Simulation summary

compound; symmetry; case; theory; remark; result; experiment
lead disulfide (PbS2); Pnnm, orthorhombic; (010) surface, 10.5 Å thick; mTASK; -; calculated minimum direct band gap 1.680 eV; -
Sc8In2AlGa; Imm2, orthorhombic; -; MACE-MPA-0 (machine-learned potential); -; bulk modulus K 68 GPa; -
Ni2InGa2(0001); P-3m1, trigonal; 9.7 Å thick; DFT-LDA; -; N(E) within ~0.2 eV of E_F 0.400 states/eV per atom; -
SrOs2O6(10-11); P-31m, trigonal; 10.2 Å thick; GGA-PBEsol; -; E_vac − E_F 4.3 eV; -
ordered ScTe0.5S0.5(11-20); P63/mmc, hexagonal; 9.5 Å thick; r²SCAN; -; specific surface energy 0.9 J/m^2; -
Rb2Cu2TiS4; P42/mcm, tetragonal; point defect Zr(Ti), 1 of 4 replaced; r²SCAN; -; "calculated widest DOS gap near the Fermi level E_F 1.971 eV; calculated gap between the highest occupied and lowest unoccupied levels 1.971 eV"; undoped Rb2Cu2TiS4 (P42/mcm): optical gap = 2.19 eV (at an unstated temperature, from optical measurements)
TaSn3S2Se6; P3m1, trigonal; neutral point defect v(S) (next to 3 Ta), 36-atom supercell, referenced to the pure elements; PET-MAD-S 1.6 (machine-learned potential); doubtful: it includes the strain energy of another functional's geometry; E_f 2.7 eV; -
LiAlSi2O6; C222, orthorhombic; point defect Hg(Al), 1 of 4 replaced; HSE; -; substitution energy E_sub 10.2 eV; -
Cu2ZnSiS2Te2; Fmm2, orthorhombic; point defect As(Te), 1 of 8 replaced; DFT-LDA; doubtful: it includes the strain energy of another functional's geometry; substitution energy E_sub 0.1 eV; -
AgCu3(11-20); R-3m, rhombohedral; 4.0 Å thick; PET-OMat-S (machine-learned potential); -; specific surface energy 1.3 J/m^2; -
ordered K0.5Li0.5Br; Cmcm, orthorhombic; neutral point defect v(Br) (4-fold site), 32-atom simulation cell; rev-vdW-DF2; -; "calculated widest DOS gap near the Fermi level E_F 3.291 eV; calculated gap between the highest occupied and lowest unoccupied levels 0.455 eV"; -
Ag2CuAl; P4mm; -; GGA-PBEsol; -; calculated bandgap energy 0.0 eV; -
InGa2AlO6(110); C2/c, monoclinic; 13.0 Å thick; HSE; -; calculated bandgap energy 3.7 eV; -
Cs2IrClBr5(100); I4mm, tetragonal; 14.7 Å thick; MACE-MPA-0 (machine-learned potential); -; specific surface energy 0.1 J/m^2; -
ZrTiSi4; Pmma; (100) surface, 10.8 Å film; HSE; -; N(E) within ~0.2 eV of E_F 0.263 states/eV per atom; -
CaMnF6; P312, trigonal; point defect La(Ca), 1 of 6 replaced; vdW-DF; -; "calculated widest DOS gap near the Fermi level E_F 2.331 eV; calculated gap between the highest occupied and lowest unoccupied levels 0.000 eV"; -
NiSnSb2(11-20); P3m1, trigonal; 4.1 Å thick; mBEEF; -; E_vac − E_F 4.8 eV; -
Gd3Cu3Sb4; I-43d, cubic; -; r²SCAN50; doubtful; "calculated widest DOS gap near the Fermi level E_F 2.256 eV; calculated gap between the highest occupied and lowest unoccupied levels 2.256 eV"; -
Sc2Si3; Fdd2; -; GGA-PBEsol; -; V/N 16 Å^3/atom; -
Heusler TiNi2Sn; -; point defect Ta(Ti), 1 of 8 replaced; r²SCAN+SOC; -; substitution energy E_sub 0.9 eV; -
L12 Fe3Ge; -; -; GGA-PBEsol; -; net magnetic moment μ 1.6 μ_B/atom; net moment = 1.65 μB/atom (by magnetisation measurements)
dilithium cyanamide (Li2CN2); I4/mmm, tetragonal; (100) surface, 5.5 Å thick; DFT-LDA; -; calculated bandgap energy 3.3 eV; -
chalcopyrite magnesium silicon diphosphide; -; point defect Sr(Mg), 1 of 10 replaced; r²SCAN; -; "unit cell dimension a 5.820 angstrom; lattice constant c 9.996 angstrom; average bond length at the dopant site (4 nearest neighbors) 2.857 angstrom; lattice volume change on a per-atom basis 1.868 %"; -
TiMoSi4(001); C2/m, monoclinic; 14.1 Å thick; GGA-PBEsol; -; E_vac − E_F 4.3 eV; -